Simulation summary

Ga₂AlP₂As (space group P3m1, no. 156) | DFT-PBE | calculated Eg (direct): 1.262 eV
zinc-blende CdTe (space group F-43m) | PBEsol0 | calculated Eg (direct): 2.004 eV; vs experimental value: band gap 1.5 eV (zinc blende)
rock-salt CsCl (space group Fm3̄m, no. 225) | HSE06@PBE | calculated Eg (direct): 6.351 eV; vs experimental value: CsCl (Pm-3m): band gap 8.2 eV
MgZnSSe (space group P3m1, no. 156), -1% (0001) biaxial strain | DFT-PBEsol | calculated Eg (direct): 1.639 eV
Ga₂AlN₃ (space group P3m1, no. 156), ε_biax = +3% in the (0001) plane, all other strains zero | PBE0@PBE | calculated Eg (direct): 3.783 eV; vs experimental value: Ga2AlN3 (alloy, P63mc): band gap 4.09 eV (film, photoluminescence peak)
ZnO (space group F-43m), at 10 GPa | HSE06@PBE | calculated Eg (direct): 2.610 eV; vs experimental value: ZnO (zinc blende, F-43m) at ambient pressure: band gap 3.27 eV
rock-salt MgSe (space group Fm3̄m, no. 225), +3% uniaxial deformation along [110] | RPBE+D3+SOC | calculated Eg (direct): 2.264 eV; vs experimental value: unstrained MgSe (zinc blende, F-43m): band gap 4.05 eV (300 K)
bromellite (BeO), at 10 GPa | GW (G0W0 from PBE) | calculated Eg (direct): 10.91 eV; vs experimental value: BeO (P63mc) at ambient pressure: band gap 10.6 eV